DFT results

- K2LiVO4 in Cmc21: G0W0 from r2SCAN minimum direct G0W0 band gap (r2SCAN starting point) 7.03 eV, G₀W₀/r²SCAN gap difference E_g(direct) − E_g(fundamental) 0.04 eV
- (10-1) CaLuSi2 surface in P21/m: DFT-r2SCAN E_surf 1.2 J m-2
- AcAgO2 in R-3m: DFT-r2SCAN formation energy from the elements -2.3 eV per atom
- orthorhombic perovskite CdHfO3, element: O, face: (0 0 1): DFT-r2SCAN E_f(V_O) at the surface 3.36 eV
- GdY17Ga6O36 in Cm: PBE0 average volume per atom 13 Å³ per atom
- LiMgAs in F-43m: the RPA on formation and cohesion (on r2SCAN's orbitals) (remark: from grey As) RPA formation energy -0.90 eV per atom
- L21 Ni2TiGa: DFT-r2SCAN formation energy from the elements -0.6 eV per atom; vs measured: formation enthalpy = -170 kJ/mol (give or take 0.023, by high-temperature direct reaction calorimetry)
- (31-1) KTlCS3 surface in Cc: r2SCAN+rVV10 E_surf 0.3 J m-2